Within DFT (r2SCAN), monoclinic WHfO5 (Pm) (+1% biaxial strain in the (001) plane) is found to have a cell volume per atom of 13.0 A^3/atom.
tetragonal Ga2CuFe (P4/mmm) was studied in DFT (PBEsol), where its cell volume per atom equals 12.4 A^3/atom.
Within DFT (r2SCAN), monoclinic Al3In2N5 (C2/m) (+1% biaxial strain in the (001) plane) is found to have a cell volume per atom of 10.2 A^3/atom.
Within PET-MAD-S 1.6 (machine-learned potential), PbIn2SnO6 (R-3) is found to have a cell volume per atom of 15.9 A^3/atom.
Within SOGGA, tetragonal Ga2Se2Te (I41md) (+1.5% biaxial strain in the (001) plane) is found to have a cell volume per atom of 28.2 A^3/atom. Measurements on unstrained Ga2Se2Te (I41md) find a volume of 28.26 Å³/atom (diffraction).
Within DFT (PBEsol), orthorhombic Ga2BaB2O7 (Cmcm) (-4.5% biaxial strain in the (001) plane) is found to have a cell volume per atom of 11.6 A^3/atom. When unstrained Ga2BaB2O7 (Cmcm) is measured, the volume is 12.36 Å³/atom (diffraction).
rhombohedral AlMnO3 (R-3) was studied in DFT (r2SCAN) (remark: not the ground state), where its cell volume per atom equals 9.3 A^3/atom.
CrVO4-type indium orthovanadate was studied in hybrid DFT (HSE06), where its cell volume per atom equals 13.6 A^3/atom. In the lab, it shows a volume of 13.53 Å³/atom (diffraction).
orthorhombic Cd5FeZr6 (Immm) was studied in DFT (r2SCAN), where its cell volume per atom equals 20.6 A^3/atom.
orthorhombic SiO2 (silicon(IV) oxide) (P212121) (-0.5% biaxial strain in the (001) plane) was studied in Tersoff (force field), where its cell volume per atom equals 15.2 A^3/atom. Experiment gives unstrained SiO2 (P212121) a volume of 15.57 Å³/atom (diffraction).
Within DFT (r2SCAN), tetragonal BiY2O2 (I4/mmm) is found to have a cell volume per atom of 20.2 A^3/atom.
cubic Co3CrS4 (P-43m) (+2% biaxial strain in the (001) plane) was studied in DFT (r2SCAN), where its cell volume per atom equals 16.9 A^3/atom.
Within DFT (r2SCAN), rhombohedral Al4GaN2Sb3 (R3m) is found to have a cell volume per atom of 21.3 A^3/atom.
tetragonal IrSi4O10 (P4/ncc) was studied in r²SCAN+D3(BJ), where its cell volume per atom equals 13.7 A^3/atom.
cubic InFeRuNb (F-43m) was studied in hybrid DFT (HSE06), where its cell volume per atom equals 15.0 A^3/atom.
Within DFT (PBEsol), Mo4GaTe4Se4 (F-43m) is found to have a cell volume per atom of 22.9 A^3/atom. Experiment gives it a volume of 23.03 Å³/atom (diffraction).
wolframite-type gallium orthotantalate was studied in LAK, where its cell volume per atom equals 10.9 A^3/atom.
tetragonal CrLi2NaO4 (I-42m) was studied in DFT (r2SCAN), where its cell volume per atom equals 11.2 A^3/atom.
monoclinic PdHF6 (C2/m) (+1.5% biaxial strain in the (001) plane) was studied in optB88-vdW, where its cell volume per atom equals 11.8 A^3/atom.
Within HSE12s, trigonal Pu2O2S (plutonium(III) oxysulfide) (P-3m1) (+1.6% uniaxial strain along [0001]) is found to have a cell volume per atom of 18.5 A^3/atom. Measurements on unstrained Pu2O2S (P-3m1) find a volume of 18.13 Å³/atom (diffraction).
Within hybrid DFT (HSE06), SrRuTeO6 (P312) (-1.5% biaxial strain in the (0001) plane) is found to have a cell volume per atom of 13.9 A^3/atom.
hexagonal Sb2O3 (antimony sesquioxide) (P63mc) (at 4 GPa) was studied in MS-B86bl, where its cell volume per atom equals 13.4 A^3/atom. Experimentally, Sb2O3 (Fd-3m) at ambient pressure has a volume of 17.17 Å³/atom (diffraction).
Within SevenNet-0+D3(BJ) (machine-learned potential), monoclinic Cs2UO2Cl4 (caesium uranyl chloride) (C2/m) (+1.5% biaxial strain in the (001) plane) is found to have a cell volume per atom of 30.0 A^3/atom. Experiment gives unstrained Cs2UO2Cl4 (C2/m) a volume of 28.58 Å³/atom (100 K, diffraction).
trigonal GaSrSiH (P3m1) (-2.4% biaxial strain in the (10-10) plane) was studied in MS2, where its cell volume per atom equals 18.1 A^3/atom. Measurements on unstrained GaSrSiH (P3m1) find a volume of 19.00 Å³/atom (diffraction).
Within rev-vdW-DF2, As10Te3 (R-3m) (at 6 GPa) is found to have a cell volume per atom of 21.8 A^3/atom.
rhombohedral Ru4Ti3Mg (R-3m) (+1% biaxial strain in the (0001) plane) was studied in DFT (PBEsol), where its cell volume per atom equals 14.3 A^3/atom.
Within vdW-DF2, tetragonal MnNb2Zr (P4/mmm) (+4.5% uniaxial strain along [110]) is found to have a cell volume per atom of 18.6 A^3/atom.
orthorhombic RuAlNb (Pmma) was studied in r²SCAN+D3(BJ)-ATM, where its cell volume per atom equals 15.4 A^3/atom.
Within DFT (r2SCAN), NbMoTi4Si2C8 (Pm) is found to have a cell volume per atom of 12.5 A^3/atom.
PdAgSn6 (R-3) was studied in DFT (r2SCAN), where its cell volume per atom equals 25.0 A^3/atom.
rhombohedral Sb2Se3 (diantimony triselenide) (R-3m) (at 2 GPa) was studied in SG4, where its cell volume per atom equals 23.5 A^3/atom. Experimentally, Sb2Se3 (Pnma) at ambient pressure has a volume of 27.09 Å³/atom (diffraction).
rhombohedral ReB3 (rhenium triboride) (R-3m) (-1.5% biaxial strain in the (0001) plane) was studied in PET-MAD-S 1.6 (machine-learned potential), where its cell volume per atom equals 8.8 A^3/atom.